r2SCAN+rVV10 predicts that K5CuSb2 [R-3m] has an average volume per atom of 34.9 Å³/atom.
r2SCAN+rVV10 predicts that the lithium cadmium antimonide Li$_{2}$CdSb [Fm$\bar{3}$m] has an average volume per atom of 19.0 Å³/atom.
DFT (r2SCAN) predicts that the barium titanium oxide Ba$_{3}$Ti$_{3}$O$_{8}$ [Cmmm] has an average volume per atom of 13.7 Å³/atom.
DFT (r2SCAN) gives the Ta-Re-Ru compound Ta$_{2}$ReRu [Fm$\bar{3}$m] an average volume per atom of 15.9 Å³/atom.
DFT-PBEsol gives the scandium nitride Sc$_{5}$N$_{4}$ [R$\bar{3}$m] an average volume per atom of 12.6 Å³/atom.
r2SCAN+rVV10 gives germanium ditelluride (GeTe$_{2}$) [I4/mcm] an average volume per atom of 27.7 Å³/atom.
r2SCAN+rVV10 gives the La-Pt compound La$_{3}$Pt$_{2}$ [R$\bar{3}$] an average volume per atom of 27.5 Å³/atom.
DFT (r2SCAN) gives C$_{3}$KN$_{3}$O$_{4}$ [P2$_{1}$/m] an average volume per atom of 14.2 Å³/atom.
DFT (r2SCAN) gives the Ba-Pd-Au compound BaPd$_{3}$Au$_{2}$ [P6/mmm] an average volume per atom of 20.5 Å³/atom.
DFT (r2SCAN) gives B$_{2}$C$_{2}$Ca [I4/mcm] an average volume per atom of 10.5 Å³/atom.
DFT (r2SCAN) predicts that the Sc-Ru-Sn compound Sc$_{5}$Ru$_{6}$Sn [Cmmm] has an average volume per atom of 16.3 Å³/atom.
r2SCAN+rVV10 predicts that the thallium silver telluride TlAgTe [Pnma] has an average volume per atom of 27.7 Å³/atom. In experiments on it, the volume is 27.63 Å³/atom (diffraction).
r2SCAN+rVV10 predicts that C$_{6}$F$_{26}$IrO$_{6}$Sb$_{4}$W [P1] has an average volume per atom of 14.6 Å³/atom.
DFT (r2SCAN) predicts that Co11Ga24Al [I4/mmm] has an average volume per atom of 14.9 Å³/atom.
r2SCAN+rVV10 predicts that B$_{2}$O$_{9}$S$_{2}$ [C2] has an average volume per atom of 10.4 Å³/atom.
DFT (r2SCAN) predicts that the sodium tin fluoride NaSnF$_{5}$ [C2/c] has an average volume per atom of 15.4 Å³/atom.